Computed values

1. K2SeBr6 (space group Fm-3m): GGA-PBE V/N 34 Å^3/atom [expt.: volume 30.91 Å³/atom (diffraction)]
2. ordered Sn<sub>0.5</sub>Ge<sub>0.25</sub>Si<sub>0.25</sub> (space group P-4m2), at p = 6 GPa: PBE+D3 lowest optical phonon frequency at Γ (imaginary shown as negative) 39.08 cm-1
3. ScGaAl<sub>2</sub>N<sub>4</sub> (space group Pm), biaxial ε<sub>∥</sub> = +1.6%, (001) plane: LDA calculated energy gap 3.1 eV
4. Rb<sub>2</sub>PbCdBr<sub>6</sub> (space group P4/mmm): GGA-PBEsol m<sub>e</sub>* 0.32 mₑ
5. MnS (space group R-3m), keeping the MnSe lattice: GGA-PBE nearest-neighbor distance averaged over all atoms 2.700 Å, average S-site bond length (6 nearest neighbors) 2.700 Å
6. SrTiO<sub>3</sub> (space group P4mm): PBE0 calculated energy gap 4.1 eV [expt.: SrTiO3 (Pm-3m): band gap 3.2 eV (298 K)]
7. Ca2BiTaO6 (space group Pmm2): LDA hole eff. mass (directional harmonic avg.) 1.220 mₑ
8. ordered Sn<sub>0.375</sub>Ge<sub>0.375</sub>Si<sub>0.25</sub> (space group P3m1), at p = 6 GPa: LDA V/N 23 Å^3/atom